Computed values

Within PBEsol, rhombohedral InSc2AlO6 [R3, No. 146] (+1.5% equibiaxial strain in (0001), other strain components zero) is found to have a mean electron effective mass of 0.44 electron masses.

BeZnSeTe [P3m1] (+3% biaxial strain in the (0001) plane) was studied in GLLB-SC, where its mean electron effective mass equals 0.28 electron masses.

monoclinic Ge6SeTe5 [Cm, No. 8] (+2% equibiaxial strain in (001), other strain components zero) was studied in SCAN, where its mean electron effective mass equals 0.23 electron masses.

In3GaO6 [R3] was studied in LDA, where its mean electron effective mass equals 0.18 electron masses.

trigonal TiSiC2 [P3m1, No. 156] was studied in PBEsol, where its mean electron effective mass equals 0.89 electron masses.

In4TeSe2S [R3m] was studied in r2SCAN, where its mean electron effective mass equals 0.09 electron masses.

Within PBE, trigonal K2Li2TeSe3 [P3m1, No. 156] (pressure: 0.5 GPa) is found to have a mean electron effective mass of 0.34 electron masses.

cubic Ca2AlVO6 [Fm-3m, No. 225] (pressure: 6 GPa) was studied in PBEsol (remark: doubtful), where its mean electron effective mass equals 1.10 electron masses.

Within r2SCAN, monoclinic Al5PAs2Sb2 [Cm, No. 8] is found to have a mean electron effective mass of 0.36 electron masses.

Within PBE, rhombohedral CdMgGe2O6 [R3, No. 146] is found to have a mean electron effective mass of 0.25 electron masses.

fluorite titanium dioxide was studied in AM05, where its mean electron effective mass equals 0.68 electron masses. When TiO2 (anatase, I41/amd) is measured, the electron mass is 1 m_e (smallest effective mass, slightly oxygen-deficient).

monoclinic Si5GeN8 [Pm, No. 6] ((100) biaxial strain, ε = -1.6%) was studied in GFN1-xTB (tight binding), where its mean electron effective mass equals 0.90 electron masses.

tetragonal water [P42nm, No. 102] (uniaxial strain ∥ [001]: +3.6%) was studied in GLLB-SC, where its mean electron effective mass equals 0.50 electron masses.

gamma-silicon nitride [Fd-3m, No. 227] (pressure: 16 GPa) was studied in PBE, where its mean electron effective mass equals 0.39 electron masses. As measured, Si3N4 (amorphous) has an electron mass of 0.5 m_e (film, approximate value).

Within PBE+U, orthorhombic BaPbHf2O6 [Pmm2, No. 25] is found to have a mean electron effective mass of 0.90 electron masses.

rhombohedral Li2HfMoO6 [R3, No. 146] was studied in SCAN (remark: doubtful), where its mean electron effective mass equals 1.52 electron masses.

AuAlAsBr [R3m] was studied in PBE, where its mean electron effective mass equals 0.16 electron masses.

Within r2SCAN, tetragonal BaSr2Zr3O9 [P4/mmm, No. 123] is found to have a mean electron effective mass of 0.52 electron masses.

In2GaAlO6 [P-6m2] was studied in PBE+D3(BJ)-ATM, where its mean electron effective mass equals 0.23 electron masses.

Within r2SCAN, cubic B4N3P [P-43m, No. 215] is found to have a mean electron effective mass of 0.35 electron masses.

Within r2SCAN, orthorhombic Pb4SSeTe2 [Pmm2, No. 25] (+1.6% equibiaxial strain in (010), other strain components zero) is found to have a mean electron effective mass of 0.16 electron masses.

beta-copper(I) chloride was studied in PBEsol, where its mean electron effective mass equals 0.21 electron masses. Experiment gives CuCl (F-43m) an electron mass of 0.5 m_e (quoted handbook value).

monoclinic MgGa2S2Se2 [C2, No. 5] (+2.25% equibiaxial strain in (001), other strain components zero) was studied in PBE, where its mean electron effective mass equals 0.21 electron masses.

A free-standing 2D crystal of ZrSn2S6 was studied in PBEsol, where its mean electron effective mass equals 0.62 electron masses.

monoclinic GeSi2O6 [C2, No. 5] (uniaxial strain ∥ [001]: +2.4%) was studied in GLLB-SC, where its mean electron effective mass equals 0.58 electron masses.

Within r2SCAN, cubic LiIn5Se8 [F-43m, No. 216] (remark: doubtful: the gap is so narrow that the bands may be inverted) is found to have a mean electron effective mass of 0.07 electron masses.

K4AgAuBi2 [C2/m] was studied in PBEsol, where its mean electron effective mass equals 0.25 electron masses.

Within PBE, tetragonal MgZnF4 [P-421m, No. 113] is found to have a mean electron effective mass of 0.51 electron masses.

GaAlN2 [P3m1] (+2% uniaxial strain along [1-100]) was studied in PBEsol+D3, where its mean electron effective mass equals 0.23 electron masses.

monoclinic CdZnW2O8 [P2, No. 3] was studied in PBEsol (remark: doubtful), where its mean electron effective mass equals 1.92 electron masses.

2H-tungsten disulfide [P63/mmc, No. 194] (uniaxially strained by -2.25% along [11-20], zero transverse strain) was studied in LAK (remark: doubtful), where its mean electron effective mass equals 0.51 electron masses.

Within PBE, cubic aluminum nitride [F-43m, No. 216] (cell parameters taken from GaN) is found to have a mean electron effective mass of 0.38 electron masses.